Simulation summary

rhombohedral Y2ScInO6 (R-3) was studied in r²SCAN, where its onset of strong absorption (10 per μm) equals 5.506 eV, its reflectance at 589 nm equals 11.76 %, its refractive index at 589 nm equals 2.044, its extinction coefficient at 589 nm equals 0.000, its refractive index at 193 nm equals 2.783 and its extinction coefficient at 193 nm equals 1.027.

monoclinic SiO2 (C2) was studied in HSE06@PBE, where its calculated smallest direct gap equals 7.488 eV. When SiO2 (P42/mnm) is measured, the optical gap is 8.75 eV (single crystal, 290 K, optical absorption threshold).

Within PBEsol, LaNi4In (Cmmm) is found to have an energy of formation of -0.3 eV/atom.

Within PBEsol, tetragonal Ru5InAl4 (P4/mmm) is found to have a density of states within about 0.2 eV of the Fermi level of 0.865 states/eV per atom.

Within SevenNet-0+D3(BJ) (machine-learned potential), Cs2MgZnAg2S4 (C222) is found to have an energy of formation of -1.0 eV/atom.

Within HSE06, In4Al3P5As2 (R3m) (at 2 GPa) is found to have a calculated smallest direct gap of 1.915 eV.

Within r²SCAN, Sn2GeO3 (C2/c) is found to have a density of 6.257 g/cm³, a mean distance to the nearest neighbour of 2.057 Å, a lattice constant a of 6.932 Å, a lattice constant b of 9.339 Å, a lattice constant c of 5.956 Å and a β of the conventional cell of 99.74 °.

Within PBEsol, Rb2NaTa3O9 (P-3m1) is found to have a bulk modulus of 203 GPa.

tetragonal PbAgTeF (P4/nmm) was studied in SOGGA, where its mean electron mass equals 0.25 m_e.

trigonal Li2Ta2Se3S (P3m1) was studied in PBEsol, where its mean electron mass equals 0.44 m_e.

tetragonal OsPt4Ni3 (I4/mmm) was studied in PBEsol, where its volume equals 13 Å³/atom.

Within PET-OMAD-S (machine-learned potential), tetragonal Ta5Zr2 (I4/mmm) is found to have a bulk modulus of 127 GPa.

monoclinic AuTlI4 (C2/m) (pressure: 1 GPa) was studied in r²SCAN, where its median energy of the optical transitions equals 2.149 eV.

Within PBEsol, orthorhombic Mg3MnO4 (Pmmm) ((010) biaxial strain, ε = -0.8%) is found to have a lattice constant a of 2.976 Å, a lattice constant b of 4.286 Å, a lattice constant c of 6.003 Å, a density of 4.161 g/cm³, a mean distance to the nearest neighbour of 2.096 Å and a shortest distance from Mn to its first shell of neighbours of 2.143 Å.

tetragonal RuZn4Cd2 (I4/mmm) was studied in r²SCAN, where its volume equals 17 Å³/atom.

beta-Y2NCl3 (C2/m) (+1.2% uniaxial strain along [010]) was studied in PBEsol, where its volume equals 22 Å³/atom. When unstrained Y2NCl3 (C2/m) is measured, the volume is 21.86 Å³/atom (diffraction).

monoclinic CaOF (C2/m) was studied in SevenNet-0 (machine-learned potential), where its bulk modulus equals 68 GPa.

Ta4VMn5 (P4/mmm) (+2% biaxial strain in the (001) plane, other dimensions held) was studied in PET-OMat-S (machine-learned potential), where its energy relative to the unstrained cell equals 18.29 meV/atom and its mean in-plane stress, positive in tension equals 10.15 GPa.

Within r²SCAN, hexagonal Y3MnAl3Ga2 (P-62m) (at the lattice parameters of Y3MnAl3Si2) is found to have a density of states within about 0.2 eV of the Fermi level of 0.386 states/eV per atom, a spin polarisation near the Fermi level of -52.29 % and a largest spin moment on one atom of 3.245 μB.

AgCuCdSiTe4 (I-4) was studied in PET-OMat-S (machine-learned potential), where its elastic constant C44 equals 23.60 GPa, its Poisson's ratio (Hill average) equals 0.327, its longitudinal speed of sound in a polycrystal equals 3.398 km/s, its transverse speed of sound in a polycrystal equals 1.724 km/s and its elastic Debye temperature equals 184.2 K.

Within r²SCAN, rhombohedral KBe2BO3F2 (R-3c) (+2.25% [11-20]/[0001] shear strain) is found to have an energy relative to the unstrained cell of 0.419 meV/atom and a shear stress of 0.513 GPa.

cubic Fe3Ge (Pm-3m) ((001)-plane biaxial strain: +3%, cell clamped out of plane) was studied in r²SCAN, where its mean distance to the nearest neighbour equals 2.631 Å, its shortest distance from Ge to its first shell of neighbours equals 2.631 Å and its longest distance from Ge to its first shell of neighbours equals 2.669 Å.

trigonal LaLuO3 (P3m1) (uniaxial strain ∥ [11-20]: -1.5%) was studied in PET-OMAD-S (machine-learned potential) (remark: doubtful: it relaxed to a cell whose proportions differ from the given one's by over 8%), where its volume equals 14 Å³/atom.

Cu2Mn2TeO6 (C2/m) was studied in HSE06 (remark: not the ground state), where its net moment equals 0.7 μB/atom.

cubic Mg3Cu3P4 (P-43m) was studied in LDA, where its energy of formation equals -0.2 eV/atom.

Within HSE06, monoclinic SrTi3O7 (P21/m) (uniaxial [100] strain of +2%, laterally clamped) is found to have a calculated smallest direct gap of 4.376 eV.

Within HSE06, Au2SnSb2 (R-3m) (+3% biaxial strain in the (0001) plane) is found to have a density of states within about 0.2 eV of the Fermi level of 0.387 states/eV per atom, an energy relative to the unstrained cell of 5.868 meV/atom and a mean in-plane stress, positive in tension of 1.025 GPa.

rhombohedral HfNbSnS6 (R3) was studied in r2SCAN+rVV10, where its lowest optical phonon at the zone centre (negative if imaginary) equals 49.33 cm⁻¹.

tetragonal Cr2FeGaN (P4/mmm) was studied in LDA, where its net moment equals 0.5 μB/atom.

Within TM, monoclinic Mg4Zn3CdTe8 (C2) (remark: doubtful: it includes the strain energy of another functional's geometry) is found to have an energy of formation of -0.6 eV/atom.

Within r2SCAN+rVV10, tetragonal Nb6MoRu (I4/mmm) is found to have a density of states within about 0.2 eV of the Fermi level of 0.618 states/eV per atom.

trigonal Sn3Ge2Si3 (P3m1) (pressure: 2 GPa) was studied in r²SCAN, where its lattice constant a equals 4.100 Å, its lattice constant c equals 13.82 Å, its density equals 4.832 g/cm³, its mean distance to the nearest neighbour equals 2.486 Å, its shortest distance from Sn to its first shell of neighbours equals 2.540 Å and its longest distance from Sn to its first shell of neighbours equals 2.705 Å.